YScAl2N4 (Cmmm, orthorhombic) by HSE03 (remark: doubtful: it includes the strain energy of another functional's geometry) => E_mix (ref. YSc3N4 and YAl3N4, both Cmmm) 172.4 meV/atom
NbWCrN3 (P3m1, trigonal) by PBEsol => electronic DOS in a window of about ±0.4 eV centered on the Fermi energy 0.531 states/eV per atom
Bi2SbSe3 (P-3m1), Pb substituting for Sb, 1 in 4 by r2SCAN => substitution energy E_sub -1.1 eV
ordered Ga0.5Al0.5As0.375Sb0.625 (P1, triclinic), antimony-site phosphorus (site 5 of 5), 1 out of 10 by PBE+D3(BJ) (remark: doubtful: it includes the strain energy of another functional's geometry) => substitution energy E_sub -0.8 eV
ordered Hf0.25Zr0.5Ti0.25S2 (Amm2, orthorhombic), 2D sheet, 2L by PBE+D3(BJ) (remark: doubtful) => ionization potential 6.4 eV
Au3CuIn2 (P4mm, tetragonal), (110) face, 5.0 Å slab by PBEsol => average nearest-neighbour interatomic distance 2.763 Å, extent of the slab's atomic coordinates along the surface normal 2.800 Å, closest atom–atom distance 2.673 Å
LiBiO3 (R-3c), (11-20) surface, 5.4 Å film by PBEsol => average nearest-neighbour interatomic distance 1.990 Å, extent of the slab's atomic coordinates along the surface normal 4.644 Å, closest atom–atom distance 1.919 Å
TaSnSe4 (P-3m1, trigonal), selenium-site arsenic (next to 3 Ta), doped with 25% arsenic by revPBE => electronic DOS in a window of about ±0.4 eV centered on the Fermi energy 0.281 states/eV per atom
Au2Pb (I4_1/amd, tetragonal) by WC => average volume per atom 21 Å^3/atom [experiment: Au2Pb (Fd-3m): volume = 20.75 Å³/atom (diffraction)]
P2Se3 (P2_1/c, monoclinic), 2D sheet, 3L by PBE+D4 => ionization potential 5.2 eV
BAl2P2As (Imm2, orthorhombic), (100) face, 5.5 Å slab by PBE => computed minimum direct band gap 0.395 eV
t-HfO2, (100) face, 7.2 Å slab by r2SCAN => ionization potential 6.2 eV
In2Ga3BAl2P8 (Pm) by r2SCAN => average distance from Ga to its 4 nearest neighbors 2.371 Å, average distance from B to its 4 nearest neighbors 2.124 Å
alpha-PbO2-type ZnF2 by B3LYP => computed largest spacing between adjacent energy levels near the Fermi level 6.372 eV, computed E_LUMO − E_HOMO 6.372 eV [experiment: ZnF2 (P42/mnm): band gap = 7.0 eV]
ScGeSbTe4, neutral Te-on-Sb antisite in a sheet, 28-atom cell by vdW-DF (remark: doubtful) => vacuum work function 4.9 eV
Ag2Se (Cmcm, orthorhombic), (100) face, 4.5 Å slab by MACE-MPA-0 (machine-learned potential) => E_surf 0.2 J/m2
TaMn2Al (Fm-3m) by LDA => computed band gap Eg 0.0 eV
diamond (C), (111) face, 10.3 Å thick hydrogen-passivated film by r2SCAN => ionization potential 3.6 eV
ordered WSe1.25Te0.75 (P3m1, trigonal), selenium-site phosphorus (site 2 of 5), doped with 20% phosphorus by PBE (remark: doubtful) => total spin magnetic moment of the cell 0.336 Bohr magnetons, maximum spin magnetic moment on a single atom 0.178 Bohr magnetons
α-TiPt, platinum-site zinc, 1 out of 16 by MACE-MPA-0 (machine-learned potential) => substitution energy E_sub 1.4 eV
CoMn (Pm-3m), (110) surface, 6.0 Å film by PBEsol => vacuum work function 4.8 eV
TiVMnCo (P4mm, tetragonal) by PBE => electronic DOS in a window of about ±0.2 eV centered on the Fermi energy 0.864 states/eV per atom, spin polarization around the Fermi energy 52.99 %, maximum spin magnetic moment on a single atom 0.872 Bohr magnetons, arithmetic mean of the Voigt and Reuss shear moduli 80.58 GPa, E_Hill 212.7 GPa, elastic stiffness c11 344.3 GPa
ZnN2H4Se (P2_1, monoclinic), zinc-site copper, 1 out of 4 by WC (remark: doubtful) => total spin magnetic moment of the cell 0.333 Bohr magnetons, maximum spin magnetic moment on a single atom 0.154 Bohr magnetons
sudburyite (PdSb) (P63/mmc), neutral Pd vacancy, 32-atom cell, Sb-rich by PBEsol => energy of formation 0.2 eV